DFT results

At the DFT (LDA) level, monoclinic Al3Te4 (#12) shows a volume per atom of 26 Å³/atom.
As measured, CV2 (Pbcn) at ambient pressure has a volume of 10.99 Å³/atom (diffraction). According to MACE-MPA-0 (machine-learned potential), orthorhombic CV2 (#60) (at 10 GPa) has a volume per atom of 11 Å³/atom.